NbMoSe4 in #187 by GFN1-xTB (tight binding) → near-Fermi-level density of states (DOS, window half-width ≈ 0.4 eV) 0.550 states/eV per atom
ThBi3 in #221 by SCAN → near-Fermi-level density of states (DOS, window half-width ≈ 0.4 eV) 0.489 states/eV per atom
VGeO4 in #65, (1,1) superlattice by PBEsol (remark: doubtful) → near-Fermi-level density of states (DOS, window half-width ≈ 0.4 eV) 0.395 states/eV per atom, spin polarisation of the electronic states near the Fermi level 80.29 %
CoPt in P4/nmm, 4 + 4 superlattice by PBE → near-Fermi-level density of states (DOS, window half-width ≈ 0.4 eV) 1.286 states/eV per atom, spin polarisation of the electronic states near the Fermi level -43.49 %, maximum site-projected spin moment 1.912 Bohr magnetons; vs expt.: CoPt (P4/mmm): ordered moment = 1.7 μB (for Co, on a powder)
NiPdGeSi in #6, (2,2) superlattice by PBE → near-Fermi-level density of states (DOS, window half-width ≈ 0.4 eV) 0.312 states/eV per atom
PbSiSnGe in Pm, 2 + 2 superlattice by TPSS → near-Fermi-level density of states (DOS, window half-width ≈ 0.4 eV) 0.190 states/eV per atom
hcp Pt by WC → near-Fermi-level density of states (DOS, window half-width ≈ 0.4 eV) 1.539 states/eV per atom
Ag2CoSn in #6 by PBEsol → near-Fermi-level density of states (DOS, window half-width ≈ 0.4 eV) 0.767 states/eV per atom, spin polarisation of the electronic states near the Fermi level -54.71 %, maximum site-projected spin moment 1.404 Bohr magnetons
ScN in Fm-3m by PBE → near-Fermi-level density of states (DOS, window half-width ≈ 0.4 eV) 0.038 states/eV per atom
GaNiZn2Sb2 in #115, (2,2) superlattice by PBEsol → near-Fermi-level density of states (DOS, window half-width ≈ 0.4 eV) 0.390 states/eV per atom
Zr2CoP in #11 by r2SCAN → near-Fermi-level density of states (DOS, window half-width ≈ 0.4 eV) 0.747 states/eV per atom
L10 NiFe in #123 by MS2 → near-Fermi-level density of states (DOS, window half-width ≈ 0.4 eV) 0.615 states/eV per atom, spin polarisation of the electronic states near the Fermi level -44.09 %, maximum site-projected spin moment 2.751 Bohr magnetons; vs expt.: NiFe (alloy, Fm-3m): ordered moment = 2.6 μB (for Fe, neutron diffuse scattering)
NiAgCu2Al2 in #99, (1,1) superlattice by SCAN → near-Fermi-level density of states (DOS, window half-width ≈ 0.4 eV) 0.310 states/eV per atom
Al in #225 by PBE → near-Fermi-level density of states (DOS, window half-width ≈ 0.4 eV) 0.389 states/eV per atom, orientationally averaged unscreened plasma frequency 12.45 eV, bulk resistivity × MFP, directional mean 5.017 10⁻¹⁶ Ω m²; vs expt.: plasma energy = 14.76 eV (Drude fit to measurements, epsilon infinity taken as 1), product of resistivity and mean free path = 7.6 10⁻¹⁶ Ω m² (single crystal, by Fuchs' model, residual resistivity against thickness)
Co2NiPtGe2Si2 in P4mm, 2 + 2 superlattice by PBEsol (remark: doubtful) → near-Fermi-level density of states (DOS, window half-width ≈ 0.4 eV) 0.511 states/eV per atom, spin polarisation of the electronic states near the Fermi level -10.47 %
YAgSn in #186 by revTPSS → near-Fermi-level density of states (DOS, window half-width ≈ 0.4 eV) 0.211 states/eV per atom
MnCoAs4 in P2/m by LDA (VWN) → near-Fermi-level density of states (DOS, window half-width ≈ 0.4 eV) 0.481 states/eV per atom, spin polarisation of the electronic states near the Fermi level -34.03 %, maximum site-projected spin moment 0.545 Bohr magnetons
fcc Pd by MS2 (remark: doubtful) → near-Fermi-level density of states (DOS, window half-width ≈ 0.4 eV) 1.549 states/eV per atom
Co2NiPdGeSi3 in Pm, 2 + 2 superlattice by LDA → near-Fermi-level density of states (DOS, window half-width ≈ 0.4 eV) 0.331 states/eV per atom
Sc2TaNbRu4 in #123, (1,1) superlattice by SCAN → near-Fermi-level density of states (DOS, window half-width ≈ 0.4 eV) 0.200 states/eV per atom
CeCuSn in #194 by PBEsol (remark: doubtful: the average over energy may be far from the value at the Fermi level itself, and can even change the other way) → near-Fermi-level density of states (DOS, window half-width ≈ 0.4 eV) 1.972 states/eV per atom, spin polarisation of the electronic states near the Fermi level 63.80 %
PdPtCd4Zn2 in #25, (1,1) superlattice by PBEsol → near-Fermi-level density of states (DOS, window half-width ≈ 0.4 eV) 0.339 states/eV per atom
NbMoSSeTe2 in #156, (1,1) superlattice by rev-vdW-DF2 (remark: doubtful) → near-Fermi-level density of states (DOS, window half-width ≈ 0.4 eV) 0.477 states/eV per atom
Cu2Sb-type MnAlGe by rSCAN → near-Fermi-level density of states (DOS, window half-width ≈ 0.4 eV) 0.355 states/eV per atom, spin polarisation of the electronic states near the Fermi level 22.72 %, maximum site-projected spin moment 2.281 Bohr magnetons; vs expt.: ordered moment = 1.7 μB (Cu2Sb type, for Mn, M(I) site)